## MgCoSnF6 (P312)
r2SCAN+U results
shear modulus: 25.3 GPa
Young's modulus: 68.5 GPa
transverse contraction ratio: 0.35
mass per unit volume: 4.20 g/cm3
bulk modulus (K): 73.8 GPa
A_U: 0.95

## La3SiSb (Cmmm)
r2SCAN+rVV10 results
shear modulus: 31.1 GPa
Young's modulus: 79.0 GPa
transverse contraction ratio: 0.27
mass per unit volume: 6.12 g/cm3
bulk modulus (K): 56.7 GPa
A_U: 0.16

## Ba7Ru4O15Br2 (R-3m)
r2SCAN meta-GGA results
shear modulus: 28.5 GPa
Young's modulus: 74.2 GPa
transverse contraction ratio: 0.30
mass per unit volume: 5.67 g/cm3
bulk modulus (K): 62.0 GPa
A_U: 1.1

## Ti6NbIn (Pm-3)
r2SCAN meta-GGA results
shear modulus: 39.1 GPa
Young's modulus: 105 GPa
transverse contraction ratio: 0.34
mass per unit volume: 5.73 g/cm3
bulk modulus (K): 113 GPa
A_U: 0.13

## Rh7Bi4S4 (C2/m)
r2SCAN meta-GGA results
shear modulus: 32.4 GPa
Young's modulus: 89.3 GPa
transverse contraction ratio: 0.38
mass per unit volume: 9.69 g/cm3
bulk modulus (K): 122 GPa
A_U: 1.1

## Nb6RhPt5 (Immm)
r2SCAN meta-GGA results
shear modulus: 121 GPa
Young's modulus: 312 GPa
transverse contraction ratio: 0.29
mass per unit volume: 14.1 g/cm3
bulk modulus (K): 247 GPa
A_U: 1.1

## SrCaNi (P2_1/m)
r2SCAN+rVV10 results
shear modulus: 9.2 GPa
Young's modulus: 24.0 GPa
transverse contraction ratio: 0.30
mass per unit volume: 3.23 g/cm3
bulk modulus (K): 19.8 GPa
A_U: 6.8

## Bi2SbTe3 (P-3m1)
r2SCAN+rVV10 results
shear modulus: 20.2 GPa
Young's modulus: 50.0 GPa
transverse contraction ratio: 0.24
mass per unit volume: 7.47 g/cm3
bulk modulus (K): 29.7 GPa
A_U: 2.1

## LiTiO2 (P-1)
r2SCAN+U results
shear modulus: 66.2 GPa
Young's modulus: 166 GPa
transverse contraction ratio: 0.26
mass per unit volume: 3.80 g/cm3
bulk modulus (K): 112 GPa
A_U: 0.97
experiment: LiTiO2 (Fm-3m): density = 3.8 g/cm³ (powder, cubic, disordered Li and Ti)

## Sc4Rh5In (P4/mmm)
r2SCAN meta-GGA results
shear modulus: 68.7 GPa
Young's modulus: 180 GPa
transverse contraction ratio: 0.31
mass per unit volume: 8.14 g/cm3
bulk modulus (K): 155 GPa
A_U: 0.04

## perovskite NaSbO3 (Pnma)
r2SCAN meta-GGA results
shear modulus: 107 GPa
Young's modulus: 259 GPa
transverse contraction ratio: 0.21
mass per unit volume: 5.67 g/cm3
bulk modulus (K): 149 GPa
A_U: 0.20
experiment: NaSbO3 (brizziite, R-3): density = 4.82 g/cm³ (specific gravity)

## Sr4Ti3Nb2O15 (R-3m)
r2SCAN meta-GGA results
shear modulus: 116 GPa
Young's modulus: 291 GPa
transverse contraction ratio: 0.25
mass per unit volume: 5.04 g/cm3
bulk modulus (K): 194 GPa
A_U: 0.08

## Zr6AgIn5 (Cmmm)
r2SCAN meta-GGA results
shear modulus: 47.1 GPa
Young's modulus: 123 GPa
transverse contraction ratio: 0.30
mass per unit volume: 7.89 g/cm3
bulk modulus (K): 102 GPa
A_U: 1.2

## Ca3Al2As4 (Pnnm)
r2SCAN meta-GGA results
shear modulus: 33.9 GPa
Young's modulus: 83.3 GPa
transverse contraction ratio: 0.23
mass per unit volume: 3.63 g/cm3
bulk modulus (K): 46.9 GPa
A_U: 1.0
experiment: Ca3Al2As4 (C2/c): density = 3.71 g/cm³ (X-ray density, X-ray diffraction)

## MoCr3N (Pm-3m)
r2SCAN meta-GGA results
shear modulus: 121 GPa
Young's modulus: 296 GPa
transverse contraction ratio: 0.22
mass per unit volume: 7.61 g/cm3
bulk modulus (K): 177 GPa
A_U: 0.01

## WRhIr (P2_1/m)
r2SCAN meta-GGA results
shear modulus: 177 GPa
Young's modulus: 452 GPa
transverse contraction ratio: 0.28
mass per unit volume: 18.3 g/cm3
bulk modulus (K): 340 GPa
A_U: 0.09

## Mg4RhPtGe2 (P-6m2)
r2SCAN meta-GGA results
shear modulus: 59.6 GPa
Young's modulus: 149 GPa
transverse contraction ratio: 0.25
mass per unit volume: 6.44 g/cm3
bulk modulus (K): 94.1 GPa
A_U: 0.29

## Ba3NiNb2O9 (barium nickel niobate) (P-3m1)
r2SCAN+U results
shear modulus: 84.2 GPa
Young's modulus: 213 GPa
transverse contraction ratio: 0.26
mass per unit volume: 6.51 g/cm3
bulk modulus (K): 150 GPa
A_U: 0.13
experiment: density = 6.554 g/cm³ (1:2 ordered hexagonal perovskite, theoretical density from lattice parameters)

## CsSmP4O12 (P21/c)
r2SCAN meta-GGA results
shear modulus: 37.5 GPa
Young's modulus: 93.3 GPa
transverse contraction ratio: 0.24
mass per unit volume: 3.95 g/cm3
bulk modulus (K): 58.4 GPa
A_U: 0.52

## Rh4AgIn5 (P4/mmm)
r2SCAN meta-GGA results
shear modulus: 39.7 GPa
Young's modulus: 109 GPa
transverse contraction ratio: 0.37
mass per unit volume: 10.6 g/cm3
bulk modulus (K): 135 GPa
A_U: 2.0

## Ca2AgSi (R3m)
r2SCAN+rVV10 results
shear modulus: 16.5 GPa
Young's modulus: 41.8 GPa
transverse contraction ratio: 0.27
mass per unit volume: 3.04 g/cm3
bulk modulus (K): 25.9 GPa
A_U: 2.6

## Ti2GaN (R-3m)
r2SCAN meta-GGA results
shear modulus: 105 GPa
Young's modulus: 261 GPa
transverse contraction ratio: 0.24
mass per unit volume: 5.77 g/cm3
bulk modulus (K): 168 GPa
A_U: 0.48
experiment: Ti2GaN (hexagonal, P63/mmc): density = 5.73 g/cm³ (from lattice parameters), bulk modulus = 189 GPa (fit to compression data up to about 50 GPa)

## Tl2Hg2PdCl8 (C2/m)
r2SCAN+rVV10 results
shear modulus: 9.7 GPa
Young's modulus: 25.2 GPa
transverse contraction ratio: 0.31
mass per unit volume: 5.87 g/cm3
bulk modulus (K): 21.1 GPa
A_U: 0.75

## ZrAgB (Cmcm)
r2SCAN meta-GGA results
shear modulus: 96.2 GPa
Young's modulus: 240 GPa
transverse contraction ratio: 0.25
mass per unit volume: 8.04 g/cm3
bulk modulus (K): 154 GPa
A_U: 0.71

## pyrochlore neodymium tin oxide
r2SCAN meta-GGA results
shear modulus: 94.7 GPa
Young's modulus: 242 GPa
transverse contraction ratio: 0.28
mass per unit volume: 7.08 g/cm3
bulk modulus (K): 181 GPa
A_U: 0.00
experiment: bulk modulus = 199.2 GPa (powder, ultrasonic resonance)

## Pt2Cu2Ge (R-3m)
r2SCAN meta-GGA results
shear modulus: 55.5 GPa
Young's modulus: 152 GPa
transverse contraction ratio: 0.37
mass per unit volume: 14.3 g/cm3
bulk modulus (K): 189 GPa
A_U: 1.7

## Zr8Pt3Ag (P4/mmm)
r2SCAN meta-GGA results
shear modulus: 54.5 GPa
Young's modulus: 144 GPa
transverse contraction ratio: 0.32
mass per unit volume: 9.69 g/cm3
bulk modulus (K): 133 GPa
A_U: 0.58

## LiMoP2O7 (P21)
r2SCAN+U results
shear modulus: 41.7 GPa
Young's modulus: 104 GPa
transverse contraction ratio: 0.24
mass per unit volume: 3.32 g/cm3
bulk modulus (K): 58.8 GPa
A_U: 1.3

## NaMg3(HPO4)2(PO4) (C2/c)
r2SCAN meta-GGA results
shear modulus: 59.5 GPa
Young's modulus: 150 GPa
transverse contraction ratio: 0.26
mass per unit volume: 3.02 g/cm3
bulk modulus (K): 105 GPa
A_U: 0.28

## MgVB14 (Imma)
r2SCAN meta-GGA results
shear modulus: 184 GPa
Young's modulus: 425 GPa
transverse contraction ratio: 0.15
mass per unit volume: 3.04 g/cm3
bulk modulus (K): 202 GPa
A_U: 0.16

## YCoSn2 (Cmcm)
r2SCAN meta-GGA results
shear modulus: 43.6 GPa
Young's modulus: 112 GPa
transverse contraction ratio: 0.28
mass per unit volume: 7.72 g/cm3
bulk modulus (K): 85.2 GPa
A_U: 0.84

## ZrI4 (zirconium(IV) iodide) (C2/c)
r2SCAN+rVV10 results
shear modulus: 7.1 GPa
Young's modulus: 17.8 GPa
transverse contraction ratio: 0.25
mass per unit volume: 4.88 g/cm3
bulk modulus (K): 11.9 GPa
A_U: 0.96
experiment: ZrI4 (cubic, Pa-3): density = 4.85 g/cm³